First-principles data

DFT-HSE06 run on FeHf2NiO6 (R3) finished: largest spin moment on one atom = 3.691 μB
DFT-r2SCAN run on Ba3SrCu4O8 (Cm), +1% biaxial strain in the (010) plane finished: volume = 16 Å³ per atom
DFT-r2SCAN run on hexagonal Mn3Ge (P63/mmc) finished: volume = 14 Å³ per atom
MACE-MPA-0 (machine-learned potential) run on Y2Zn17 (R-3m), (0001)-plane biaxial strain: +2.4% finished: volume = 17 Å³ per atom; vs experiment: unstrained Y2Zn17 (R-3m): volume 16.07 Å³/atom (diffraction)
r²SCAN+rVV10 run on AsBPSb (R3m) finished: density of states within about 0.2 eV of the Fermi level = 0.217 states/eV per atom, mean Fermi velocity = 13.49 10⁵ m/s
r²SCAN+SOC run on AuPdV2 (P4/mmm) finished: formation energy = -0.1 eV per atom
DFT (LDA) run on PuIr3B2 (P6/mmm) (remark: without LO-TO splitting) finished: highest zone-center phonon = 666 cm⁻¹
DFT-r2SCAN run on GeNO2Sc (Imma), at the lattice parameters of ScTiNO2 finished: onset of strong absorption (10 per μm) = 2.798 eV, reflectance at 589 nm = 22.31 %, refractive index at 589 nm = 2.787, extinction coefficient at 589 nm = 0.085, refractive index at 193 nm = 2.163, extinction coefficient at 193 nm = 1.488